## ZrNaCsSe<sub>3</sub> (Cmcm, #63)
r2SCAN+rVV10 shifted to the HSE06 gap results
computed E<sub>onset</sub> − E<sub>g</sub>: 0.19 eV
lowest photon energy with direct absorption coefficient α<sub>dir</sub> ≥ 10 μm⁻¹: 2.65 eV
optical absorption coefficient for vertical transitions at a wavelength of 589 nm: 0.00 per μm
photovoltaic efficiency limit of a 0.5 μm film from direct optical transitions: 13.1 %

## CuNiFe2Cr8S16 (R3m)
DFT (r2SCAN) results
principal EFG component V<sub>zz</sub> at the Cu site: 0.009 ×10²¹ V/m²
η<sub>Q</sub>(Cu): 0.00
abs(C<sub>Q</sub>) for Cu: 0.048 MHz
highest Cu NQR frequency: 0.024 MHz
principal EFG component V<sub>zz</sub> at the Ni site: 17.1 ×10²¹ V/m²
η<sub>Q</sub>(Ni): 0.00

## RhZnSr<sub>2</sub>O<sub>6</sub> (Fm-3m, #225)
DFT (r2SCAN) results
principal EFG component V<sub>zz</sub> at the Sr site: 0.21 ×10²¹ V/m²
η<sub>Q</sub>(Sr): 0.00
abs(C<sub>Q</sub>) for Sr: 1.53 MHz
highest Sr NQR frequency: 0.254 MHz
principal EFG component V<sub>zz</sub> at the Zn site: -0.098 ×10²¹ V/m²
η<sub>Q</sub>(Zn): 0.00

## MgNa<sub>2</sub>TeS<sub>4</sub> (Imma, #74)
DFT (r2SCAN) results
average Bader volume per Na atom: 9.0 Å³
average Bader volume per Mg atom: 5.9 Å³
average Bader volume per Te atom: 19.6 Å³
average Bader volume per S atom: 30.9 Å³

## ZnCa<sub>5</sub> (P4/mmm, #123)
DFT (r2SCAN) results
abs. cross section per particle volume (small sphere in water, 400–700 nm): 67 μm²/μm³
abs. cross section per particle volume (small sphere in water, 700–1350 nm): 5.6 μm²/μm³

## Zn<sub>22</sub>Ni<sub>3</sub> (C2/m, #12)
DFT (r2SCAN) results
average Bader volume per Ni atom: 12.8 Å³
average Bader volume per Zn atom: 13.7 Å³

## rutile FeF<sub>2</sub>
r2SCAN+U results
shear elastic modulus: 34.2 GPa
Young's modulus: 92.9 GPa
Poisson's ratio: 0.36
calculated density: 4.24 g/cc
K: 107 GPa
A^U: 2.0
measured: density 4.28 g/cm³ (rutile), bulk modulus 100 GPa

## SnCrO<sub>4</sub> (I-4m2, #119)
r2SCAN+U results
abs. cross section per particle volume (small sphere in water, 400–700 nm): 8.3 μm²/μm³
abs. cross section per particle volume (small sphere in water, 700–1350 nm): 9.7 μm²/μm³

## Au<sub>5</sub>Mg (C2/m, #12)
DFT (r2SCAN) results
⟨q<sub>Bader</sub>⟩(Mg): 1.65 e
⟨q<sub>Bader</sub>⟩(Au): -0.33 e

## Ni2PdSi4 (R-3m)
DFT (r2SCAN) results
elastic stiffness C11: 258 GPa
elastic stiffness C12: 156 GPa
elastic stiffness C13: 86.4 GPa
elastic stiffness C33: 359 GPa
elastic stiffness C44: 72.1 GPa
elastic stiffness C14: 9.5 GPa

## Pb<sub>2</sub>BaBr<sub>6</sub> (P-31m, #162)
r2SCAN shifted to the HSE06 gap + SOC results
long-wavelength refractive index: 2.03
high-frequency dielectric constant ε<sub>∞</sub>: 4.11
RI at 589 nm: 2.13
optical anisotropy Δn in the long-wavelength limit: 0.025
birefringence at a wavelength of 589 nm: 0.030
Abbe number: 13

## CeTlP<sub>2</sub>S<sub>6</sub> (P2<sub>1</sub>/c, #14)
DFT (r2SCAN) results
B<sub>0</sub>: 27 GPa